| crystal | space group | case | method | atomic volume [Å³ per atom] | measured |
|---|---|---|---|---|---|
| cubic copper nitride | - | -2.4% uniaxial strain along [001] | DFT (PBEsol) | 13 | unstrained Cu3N (Pm-3m): volume = 13.87 Å³/atom (diffraction) |
| FeTeSe | Pmn21 | +1.5% uniaxial strain along [010] | PET-OMat-S (machine-learned potential) | 19 | - |
| MnNiSe2 | P-3m1 | - | DFT (PBEsol) | 16 | - |
| Hg4S2SeTe | P1 | P1 order with 58% unlike pairs | PET-OMat-S (machine-learned potential) | 30 | - |
| TaMoC2 | P4/mmm | -1% uniaxial strain along [110] | PET-MAD-S 1.6 (machine-learned potential) | 11 | - |
| Y2LuScO6 | P3m1 | P3m1 order with 20% unlike pairs | DFT (PBE) | 13 | - |
| SBr | Aea2 | - | PET-OMAD-S+D3(BJ) (machine-learned potential) | 25 | volume = 30.02 Å³/atom (diffraction) |
| GaAl2As3 | P3m1 | -2% biaxial strain in the (11-20) plane | GFN1-xTB (tight binding) | 22 | - |
| RbPb2O6I | Fm-3m | - | DFT (PBE) | 17 | - |
| MnFePt3Ni3 | P-4m2 | - | r2SCAN meta-GGA | 13 | - |
| Cd2Hg2ZnTe5 | R3m | -0.75% biaxial strain in the (0001) plane | MACE-MPA-0 (machine-learned potential) | 35 | - |
| CsPbF3 (cesium lead fluoride) | I4/mcm | - | vdW-DF-cx | 22 | CsPbF3 (Pm-3m): volume = 21.77 Å³/atom (diffraction) |
| Sr4MgCr3O10 | I-4m2 | - | CHGNet 0.3.0 (machine-learned potential) | 13 | - |
| TiNbN2 | P-6m2 | +2% uniaxial strain along [0001] | PET-OMAD-S (machine-learned potential) | 10 | - |
| CeB6 (cerium hexaboride) | Pm-3m | -0.5% uniaxial strain along [111] | DFT (PBE) | 10 | unstrained CeB6 (Pm-3m): volume = 10.12 Å³/atom (165 K, diffraction) |
| LaBN2 | P-1 | -3% biaxial strain in the (010) plane | DFT (PBEsol) | 12 | unstrained LaBN2 (P-1): volume = 12.64 Å³/atom (diffraction) |